Task: estimate the HSE result for W2K2O7 (P2_1/c).
Answer: length of lattice vector a 3.887 Å, cell length b 13.95 Å, c-axis lattice parameter 6.022 Å, density 5.676 g/cm³, average nearest-neighbor distance ⟨dNN⟩ 1.972 Å and β angle of the conventional unit cell 90.30 °
When it is measured, a = 3.883, b = 13.653, c = 5.96 Å (single crystal, on the paper's own axes).

Q: What does r²SCAN give for lead on the tantalum site in A15 SnTa3 (1/24 substitution)?
A: The length of lattice vector a is 5.317 Å, the mean distance between the dopant and its 14 nearest neighbours is 3.169 Å and the volumetric strain based on volume per atom is 1.362 %.

Q: What does r²SCAN give for PtPd2Ni5 (Pmm2)?
A: The length of lattice vector a is 3.598 Å, the cell length b is 3.714 Å and the c-axis lattice parameter is 7.419 Å.

Task: estimate the r²SCAN result for InZnNO (Pmc2_1).
Answer: length of lattice vector a 3.453 Å, cell length b 5.810 Å and c-axis lattice parameter 5.452 Å

Task: estimate the r²SCAN result for arsenic on the tin site in Sn2Ca6NF (I4/mmm) (1/6 substitution).
Answer: length of lattice vector a 6.876 Å, c-axis lattice parameter 9.754 Å, mean distance between the dopant and its 12 nearest neighbours 3.444 Å and volumetric strain based on volume per atom -1.432 %

Task: estimate the r²SCAN result for titanium on the tantalum site in TaTl3S4 (I-43m) (1/4 substitution).
Answer: length of lattice vector a 7.686 Å, mean distance between the dopant and its 4 nearest neighbours 2.279 Å and volumetric strain based on volume per atom -2.328 %

Task: estimate the GGA-PBEsol result for Fe3MnSe4 (P-42m).
Answer: length of lattice vector a 5.330 Å and c-axis lattice parameter 5.297 Å

Task: estimate the r²SCAN result for ordered Mg0.625Zn0.375O (P2/m).
Answer: length of lattice vector a 5.182 Å, cell length b 2.994 Å and c-axis lattice parameter 9.900 Å